rev-vdW-DF2 run on rock-salt potassium bromide in Fm-3m finished: longitudinal acoustic velocity (v_L) = 3.15 km/s, v_T = 1.77 km/s, T_D = 170 K; vs experiment: longitudinal speed of sound = 3.08 km/s (298 K), transverse speed of sound = 1.695 km/s (isotropic speed), Debye temperature = 174 K (cubic)
revPBE+D3 run on PdCrO2 in R-3m finished: isotropic shear modulus = 64.0 GPa, aggregate Young's modulus = 171 GPa, Poisson's ratio of a randomly oriented polycrystal = 0.336, elastic stiffness c11 = 220 GPa, elastic stiffness c12 = 95.9 GPa, elastic stiffness c13 = 140 GPa